Simulation summary

According to r²SCAN+rVV10, tetragonal Cs$_2$CuPdCl$_5$ (P4/mmm) has a volume per atom of 26.4 Å3/atom.

According to r2SCAN, M'-LuTaO4 (P2/c) has a volume per atom of 11.9 Å3/atom. Experiment gives it a volume of 11.92 Å³/atom (diffraction).

According to r2SCAN, orthorhombic Li$_3$SmTl$_4$ (Pmma) has a volume per atom of 22.9 Å3/atom.

According to r²SCAN+rVV10, monoclinic TlSc$_2$F$_7$ (C2/m) has a volume per atom of 16.3 Å3/atom.

According to r2SCAN, monoclinic NpAsS (P2$_1$/m) has a volume per atom of 21.9 Å3/atom.

At the r2SCAN level, orthorhombic Na$_3$PSe$_2$S$_2$ (P2$_1$2$_1$2) shows a volume per atom of 22.9 Å3/atom.

According to PBE, cubic Ba$_4$Fe$_3$ZrO$_{12}$ (Im$\bar{3}$) has a volume per atom of 13.4 Å3/atom.

According to r²SCAN+U, hexagonal K$_3$VF$_5$ (P6$_3$/mcm) has a volume per atom of 15.7 Å3/atom.

At the r2SCAN level, triclinic CoVO$_3$ (P$\bar{1}$) shows a volume per atom of 9.9 Å3/atom.

At the PBE level, monoclinic LuNbO$_4$ (P2/c) shows a volume per atom of 12.1 Å3/atom.

According to r²SCAN+rVV10, Rb3TlBr6 (R-3c) has a volume per atom of 34.6 Å3/atom.

According to r²SCAN+U, FePdF6 (P-1) has a volume per atom of 12.6 Å3/atom.

According to r2SCAN, tetragonal V$_4$MoC$_5$ (I4/m) has a volume per atom of 9.2 Å3/atom.

At the r2SCAN level, orthorhombic KBaPtAs (Pnma) shows a volume per atom of 27.4 Å3/atom.

At the r2SCAN level, Cs4AsI (P21/m) shows a volume per atom of 51.8 Å3/atom.

At the r²SCAN+D3 level, orthorhombic BaHfSe$_3$ (Pnma) shows a volume per atom of 27.6 Å3/atom.